Formula & Space group & Case & Functional & Remark & Result \\
\hline
PbMo6Se6S2 & R-3, No. 148 & - & derived from a Pourbaix diagram (r²SCAN, with tabulated energies of ions and oxides) & - & largest driving force per Mo atom to decompose in water at pH 0 from −0.2 to 0.2 V 0.61 eV \\
Cu2HgS2 & P21/c & - & r²SCAN & - & density 7.39 g/cm³; energy above competing phases 119 meV/atom; cohesive energy 2.96 eV/atom \\
Fe2RhSi & P4/nmm, No. 129 & - & r²SCAN & - & energy of formation -0.47 eV per atom \\
Cs3Rb4Ba2Ni & C2/m & - & r²SCAN & - & density 2.09 g/cm³; energy above competing phases 44 meV/atom; cohesive energy 1.33 eV/atom; states at Fermi level 0.82 per eV per atom \\
Zr2Ni3Si & P63/mmc, No. 194 & compare: mixture & LDA & - & volume in LDA 13.39 Å³ per atom; formation energy in LDA -0.702 eV per atom \\
BeMnCrO4 & Pnma & - & r²SCAN & - & largest atomic moment 3.25 μB; magnetisation 0.00 T; lead of parallel spins over the best other order -35 meV per magnetic atom \\
RhPdBi4 & Cm, No. 8 & - & r²SCAN & - & net moment 0.00 μB per atom \\
HoTe3 & Cmcm, No. 63 & - & vdW-DF3-opt2 & 4f moments left out & net moment 0.00 μB per atom \\
K2AuCrF6 & P-3m1, No. 164 & - & PBE with spin-orbit coupling, self-consistent & - & self-consistent anisotropy constant K in PBE 0.19 MJ/m³; self-consistent anisotropy energy per magnetic atom in PBE 0.210 meV \\
CsAgCl2 & Cmcm, No. 63 & - & r²SCAN & - & net moment 0.00 μB per atom \\
Co3MnF12 & C2/c, No. 15 & - & r²SCAN+U & - & largest atomic moment 3.24 μB; magnetisation 0.00 T; lead of parallel spins over the best other order -114 meV per magnetic atom \\
Sr2Ag2In & P4/mbm, No. 127 & - & r²SCAN & - & net moment 0.00 μB per atom \\